First-principles data

Ga2S3 in Cmc21, No. 36 by DFT (r2SCAN) => optical dielectric constant calculated with r2SCAN 4.47; vs experiment: Ga2S3 (γ, F-43m): electronic permittivity 5.8 (298 K, infrared reflectivity)
Sc3Al5O12 in Ia-3d, No. 230 by DFT (r2SCAN) => optical dielectric constant calculated with r2SCAN 3.70
Cu2Hg2CdBe3Al2Te10 in C2 by DFT (r2SCAN) => optical dielectric constant calculated with r2SCAN 8.74
gamma-InSe in R3m, No. 160 by DFT (r2SCAN) => optical dielectric constant calculated with r2SCAN 7.22; vs experiment: electronic permittivity 7 (layered, along c, reflectivity)
BiGa2AsO6 in R3, No. 146 by DFT (r2SCAN) => optical dielectric constant calculated with r2SCAN 3.94
ScAlGe3O9 in P-1, No. 2 by DFT (r2SCAN) => optical dielectric constant calculated with r2SCAN 3.92
KMgAs in P4/nmm, No. 129 by DFT (r2SCAN) => optical dielectric constant calculated with r2SCAN 5.85